CdPdHf2O7 [Cmcm, #63] by r²SCAN+rVV10 -> volume per atom 11.5 Å3/atom
In2GaAlTe4 [I-42m, #121] by r²SCAN+rVV10 -> volume per atom 30.2 Å3/atom
Cu2CdSiTe4 [Pc] by r2SCAN -> volume per atom 28.1 Å3/atom
Ni2Pd4Cu3In3 [I4/mmm] by r2SCAN -> volume per atom 14.5 Å3/atom
Li2CaC3 [I4/mmm, #139] by r2SCAN -> volume per atom 11.4 Å3/atom
Li2Ni6O7 [Fm-3m, #225] by r2SCAN -> volume per atom 8.7 Å3/atom
K3Sr16Sm5As2S22 [Cm, #8] by r²SCAN+rVV10 -> volume per atom 27.0 Å3/atom
In3Zr9N10 [R-3m, #166] by r2SCAN -> volume per atom 14.1 Å3/atom
NaBaB3O6 [C222_1, #20] by PBEsol -> volume per atom 13.1 Å3/atom
PbVO3 [P4mm] by r2SCAN -> volume per atom 13.7 Å3/atom; vs experimental value: volume 13.53 Å³/atom (300 K, diffraction)
RbScTe2 [P-3m1, #164] by r²SCAN+rVV10 -> volume per atom 33.9 Å3/atom
La3AlO6 [Cmc2_1, #36] by r2SCAN -> volume per atom 15.6 Å3/atom
CrNb2SiO10 [P-4, #81] by r²SCAN+rVV10 -> volume per atom 12.3 Å3/atom
MgAs2O6 [Pbcn] by HSE06 -> volume per atom 12.8 Å3/atom
TiW2Au [P4/nmm, #129] by r2SCAN -> volume per atom 16.1 Å3/atom
K4(O2)3 [C2, #5] by r2SCAN -> volume per atom 16.8 Å3/atom
Th4Ni3Ge [Pmm2] by r2SCAN -> volume per atom 22.5 Å3/atom
WGa3 [Immm, #71] by r2SCAN -> volume per atom 15.1 Å3/atom
Mg2CdBe2Te5 [P2_1, #4] by r²SCAN+rVV10 -> volume per atom 28.7 Å3/atom
GaAlO3 [R-3, #148] by HSE06 -> volume per atom 9.0 Å3/atom
Zr2FeSi2 [C2/m, #12] by r2SCAN -> volume per atom 16.3 Å3/atom
K2MgHfTe4 [P2/m, #10] by r²SCAN+rVV10 -> volume per atom 31.9 Å3/atom
Ag2HgGeSe2S2 [P1, #1], no spin by r2SCAN -> volume per atom 24.5 Å3/atom
Ag3(SO4)4 [I-42d, #122] by r2SCAN -> volume per atom 12.6 Å3/atom